PET-OMat-S (machine-learned potential) run on ScLaCrGa6 (F-43m) finished: VRH shear modulus G = 13.88 GPa, VRH-averaged elastic modulus E = 39.37 GPa, C11 = 165.7 GPa, C12 = 36.65 GPa, C44 = 0.87 GPa
GFN1-xTB (tight binding) run on HfTi3V2N6 (Pmm2) finished: VRH shear modulus G = 110.1 GPa, VRH-averaged elastic modulus E = 284.9 GPa, Voigt-Reuss-Hill Poisson ratio ν_VRH = 0.294, polycrystalline longitudinal sound velocity = 6.785 km s⁻¹, vt (polycrystal) = 3.668 km s⁻¹, Debye characteristic temperature from elastic data = 595.2 K
rev-vdW-DF2 run on cubic GaSb finished: VRH shear modulus G = 27.75 GPa, VRH-averaged elastic modulus E = 68.47 GPa, C11 = 69.51 GPa, C12 = 29.51 GPa, C44 = 34.56 GPa, Voigt-Reuss-Hill Poisson ratio ν_VRH = 0.234 [observed: shear modulus = 34 GPa (polycrystal, 298 K), Young's modulus = 76 GPa (cubic, 298 K), C11 = 88.39 GPa (single crystal, 298 K), C12 = 40.33 GPa (single crystal, 293 K, ultrasonic), C44 = 43.2 GPa (300 K), Poisson's ratio = 0.3 (sphalerite)]
MACE-MPA-0 (machine-learned potential) run on hexagonal AgPtCu6 intermetallic (P-6m2) finished: VRH shear modulus G = 41.88 GPa, VRH-averaged elastic modulus E = 114.0 GPa, C11 = 201.2 GPa, C12 = 122.8 GPa, C13 = 89.37 GPa, C33 = 227.3 GPa
GFN1-xTB (tight binding) run on zinc-blende InP (F-43m) finished: VRH shear modulus G = 25.82 GPa, VRH-averaged elastic modulus E = 68.76 GPa, C11 = 91.22 GPa, C12 = 56.42 GPa, C44 = 33.64 GPa, Voigt-Reuss-Hill Poisson ratio ν_VRH = 0.332 [observed: shear modulus = 34 GPa, Young's modulus = 89 GPa, C11 = 102.2 GPa (zinc-blende, single crystal, 298 K, average of three measurements, ultrasound velocity), C12 = 57.6 GPa (cubic ZnS structure), C44 = 45.6 GPa (298 K), Poisson's ratio = 0.292 (isotropic average of measured elastic constants)]
PBE run on rhombohedral AsBInSb (R3m) finished: VRH shear modulus G = 36.71 GPa, VRH-averaged elastic modulus E = 91.86 GPa, C11 = 106.4 GPa, C12 = 36.58 GPa, C13 = 29.96 GPa, C33 = 152.2 GPa
PET-OMAD-S (machine-learned potential) run on Al2PAs (R3m) finished: VRH shear modulus G = 39.18 GPa, VRH-averaged elastic modulus E = 100.1 GPa, C11 = 135.8 GPa, C12 = 49.58 GPa, C13 = 40.32 GPa, C33 = 144.2 GPa
optB88-vdW run on WMoTe4 (P-6m2) finished: VRH shear modulus G = 25.08 GPa, VRH-averaged elastic modulus E = 61.46 GPa, C11 = 119.3 GPa, C12 = 31.84 GPa, C13 = 10.71 GPa